{"formula": "Co3NiSi8", "sg": "Cmmm", "case": "+1% biaxial strain in the (001) plane, other dimensions held", "xc": "LDA", "density of states within about 0.4 eV of the Fermi level [states/eV per atom]": 0.272, "energy relative to the unstrained cell [meV/atom]": 3.305, "mean in-plane stress, positive in tension [GPa]": 4.342}
{"formula": "Ca5Bi3", "sg": "P63/mcm", "xc": "PBEsol", "density of states within about 0.4 eV of the Fermi level [states/eV per atom]": 0.321}
{"formula": "Sc3HfRu8", "sg": "R3m", "xc": "PBE+rVV10L", "density of states within about 0.4 eV of the Fermi level [states/eV per atom]": 1.046}
{"formula": "Be2NiInAl2", "sg": "Pm", "case": "at 12 GPa", "xc": "LAK", "density of states within about 0.4 eV of the Fermi level [states/eV per atom]": 0.291}
{"formula": "InBN2", "sg": "R3", "xc": "PBE", "density of states within about 0.4 eV of the Fermi level [states/eV per atom]": 0.059}
{"formula": "CuCr2Se4", "sg": "Fd-3m", "observed": "ordered moment = 2.81 μB (for Cr, neutron diffraction)", "xc": "SCAN", "density of states within about 0.4 eV of the Fermi level [states/eV per atom]": 0.297, "spin polarisation near the Fermi level [%]": 44.02, "largest spin moment on one atom [μB]": 2.731}
{"formula": "Y2CoZn4Pb4", "sg": "Pmm2", "case": "+2% biaxial strain in the (010) plane, other dimensions held", "xc": "LDA", "density of states within about 0.4 eV of the Fermi level [states/eV per atom]": 0.526}
{"formula": "TaMo3S5Te3", "sg": "Pm", "case": "-2.4% biaxial strain in the (001) plane", "xc": "r2SCAN+rVV10", "density of states within about 0.4 eV of the Fermi level [states/eV per atom]": 0.247}
{"formula": "VO2", "sg": "I4/mmm", "xc": "revPBE", "density of states within about 0.4 eV of the Fermi level [states/eV per atom]": 0.423, "spin polarisation near the Fermi level [%]": 71.31, "largest spin moment on one atom [μB]": 1.010}
{"formula": "Zr2S3Te", "sg": "Pmn21", "case": "-3% biaxial strain in the (010) plane, other dimensions held", "xc": "PBE", "density of states within about 0.4 eV of the Fermi level [states/eV per atom]": 0.409}
{"formula": "AuCu5Sn6", "sg": "P-3m1", "case": "-1.5% uniaxial strain along [0001]", "xc": "optB86b-vdW", "density of states within about 0.4 eV of the Fermi level [states/eV per atom]": 0.330}
{"formula": "Sn4S3Se4Te", "sg": "P3m1", "case": "-1.5% uniaxial strain along [0001]", "xc": "rev-vdW-DF2", "density of states within about 0.4 eV of the Fermi level [states/eV per atom]": 0.189, "energy relative to the unstrained cell [meV/atom]": 0.544, "uniaxial stress, positive in tension [GPa]": -0.431}
{"formula": "Ti2SSe3", "sg": "P-3m1", "case": "P-3m1 order with 25% unlike pairs", "xc": "PBE+D3(BJ)", "density of states within about 0.4 eV of the Fermi level [states/eV per atom]": 0.313, "energy relative to the P3m1 order [meV/atom]": 0.030}
{"formula": "Hf3VCN3", "sg": "Amm2", "case": "spins ferromagnetic", "xc": "WC", "density of states within about 0.4 eV of the Fermi level [states/eV per atom]": 0.375, "spin polarisation near the Fermi level [%]": 9.33, "largest spin moment on one atom [μB]": 0.806}
{"formula": "La3Ni4Si4", "sg": "Immm", "case": "-0.5% biaxial strain in the (001) plane", "xc": "PBE", "density of states within about 0.4 eV of the Fermi level [states/eV per atom]": 0.785}
{"formula": "TiCo2NiSi2", "sg": "Pmc21", "case": "+3% uniaxial strain along [100]", "xc": "PBEsol", "density of states within about 0.4 eV of the Fermi level [states/eV per atom]": 0.713, "energy relative to the unstrained cell [meV/atom]": 4.841, "uniaxial stress, positive in tension [GPa]": 4.757}